Simulation summary

1. Sb2Te3 (space group C2/m, no. 12): PET-OMat-S+D3(BJ) (machine-learned potential) volume 31.1 Å³ per atom; vs measured: Sb2Te3 (R-3m): volume = 31.24 Å³/atom (diffraction)
2. Tl2CO3 (space group C2/m, no. 12), +1.5% biaxial strain in the (010) plane: r²SCAN (remark: doubtful) electron effective mass 0.53 electron masses